Calculated properties

Compound  Symmetry  System  Theory  Remark  Result  measured
trigonal Mg2Al2S3Te2  P-3m1, #164  -2.4% biaxial strain parallel to (0001), zero out-of-plane strain  M06  -  theoretical band gap 3.37 eV  -
rhombohedral niobium carbide Nb3C2  R-3c, #167  -  PBEsol  -  density of states within about 0.2 eV of the Fermi level 0.529 states/eV per atom; shear modulus (Hill average) 138.1 GPa; Young's modulus (Hill average) 354.4 GPa; elastic constant C11 448.0 GPa; elastic constant C12 178.0 GPa; elastic constant C13 188.6 GPa  -
D019 WCo3  -  -3% biaxial strain parallel to (0001), zero out-of-plane strain  r²SCAN+rVV10  -  net moment 0.36 μB per atom  -
Pt4Pd6LiNi  I4/mmm  -  r2SCAN  -  theoretical band gap 0.00 eV  -
orthorhombic magnesium cadmium telluride MgCdTe2  Pmc21, #26  -  mBEEF  -  energy of formation -0.79 eV per atom  -
chalcopyrite copper indium telluride  -  -  PET-OMat-S (machine-learned potential)  -  volume 31.2 Å³ per atom  volume = 29.33 Å³/atom (diffraction)
monoclinic Mg3La3AlGa2Si3  C2, #5  -  r²SCAN+SOC  -  volume 23.7 Å³ per atom  -
monoclinic Pt-Au compound PtAu3  C2/m, #12  -  r²SCAN+SOC  -  density of states within about 0.2 eV of the Fermi level 0.400 states/eV per atom; mean Fermi velocity 7.259 10⁵ m/s  -
Ga3Al4P7  I-4m2  -  PET-MAD-S 1.6+D3(BJ) (machine-learned potential)  -  volume 20.1 Å³ per atom  -
tetragonal Zn8SeTe7  P-42m, #111  -  PBEsol  -  volume 27.2 Å³ per atom  -
cubic Li-Ti-Rh-Pb compound LiTiRhPb  F-43m, #216  -  rMS-RPBEl  doubtful  hole mass (harmonic mean over directions) 0.899 m_e  -
tetragonal Mg-Co-Al compound MgCo3Al2  P4/mmm, #123  -  r2SCAN  -  resistivity times mean free path, ρλ (along c) 17.28 10⁻¹⁶ Ω m²  -